{"compound": "AgSn2Sb3", "space_group": "Cc, no. 9", "system": "(100) facet", "method": "r2SCAN+rVV10", "E_surf [J m⁻²]": 0.6}
{"compound": "Bi4O4SeCl2", "space_group": "I4/mmm", "method": "HSE", "theoretical E_g [eV]": 1.5}
{"compound": "TaNiB", "space_group": "Pnma", "method": "r²SCAN", "modulus of rigidity [GPa]": 186, "Young's modulus [GPa]": 461}
{"compound": "Zn3BeSe4", "space_group": "P-4m2", "system": "temperature: 300", "method": "Boltzmann equation in PET-MAD, on a structure that the potential relaxed and DFT didn't", "direction-averaged lattice thermal conductivity at room temperature from the phonon BTE with a machine-learning interatomic potential [W m⁻¹ K⁻¹]": 12.57, "isotropic average of κ_l at room temperature in the absence of isotopic disorder (MLFF-based Boltzmann transport calculation) [W m⁻¹ K⁻¹]": 13.39, "mean frequency-normalised phonon linewidth at room temperature from MLIP-based Boltzmann transport [%]": 0.87, "MLIP-BTE fraction of phonon thermal conductivity arising from intermode tunneling at room temperature [%]": 1.65, "four-phonon scattering fraction for heat-carrying phonons at room temperature (BTE, MLIP) [%]": 11.8, "phonon mean free path at which the normalized cumulative κ_L reaches 0.5 (BTE with an MLFF, T = 300 K) [nm]": 110.2}
{"compound": "CoIr2Se4", "space_group": "Fd-3m, no. 227", "system": "temperature: 300", "method": "Boltzmann equation in r2SCAN", "remark": "without scattering by spins", "mean phonon thermal conductivity at room temperature calculated with the r2SCAN functional [W m⁻¹ K⁻¹]": 15.9, "κ_lat along the lowest-conductivity axis (T = 300 K, BTE, r²SCAN) [W m⁻¹ K⁻¹]": 15.87, "highest-to-lowest directional ratio of lattice thermal conductivity κ_l at room temperature obtained by solving the BTE with r2SCAN force constants": 1.00}
{"compound": "MgTa3N4", "space_group": "P-3m1, no. 164", "system": "(10-11) facet", "method": "r²SCAN", "WF [eV]": 3.7}
{"compound": "DyMgB4", "space_group": "Cmmm, no. 65", "system": "(221) facet", "method": "r²SCAN", "WF [eV]": 3.7}
{"compound": "Tb5YN4", "space_group": "P-3m1, no. 164", "method": "r²SCAN", "remark": "4f moments left out; the magnetic order is undecided", "largest atom-resolved magnetic moment [μB]": 0.37, "net magnetization [T]": 0.07, "magnitude of the spin polarization at the Fermi level [%]": 28, "energetic preference for ferromagnetism over the lowest-lying alternative ordering [meV per magnetic atom]": 1}
{"compound": "B3N2", "space_group": "I-43d, no. 220", "method": "HSE", "theoretical E_g [eV]": 2.5}
{"compound": "Cs2HgSiTe4", "space_group": "Fddd, no. 70", "method": "r2SCAN+rVV10", "magnetization M [μB per atom]": 0.0}
{"compound": "Rb2GaAlSn4", "space_group": "P2_1, no. 4", "method": "r²SCAN", "calculated density [g/cm^3]": 5.03, "energy above the convex hull of competing phases [meV atom⁻¹]": 68, "cohesive energy (E_coh) [eV/atom]": 2.79}
{"compound": "MoO3 (molybdic anhydride)", "space_group": "P6_3/m, no. 176", "measured": "MoO3 (orthorhombic alpha-MoO3, Pnma): band gap = 3.2 eV", "method": "HSE", "theoretical E_g [eV]": 4.3}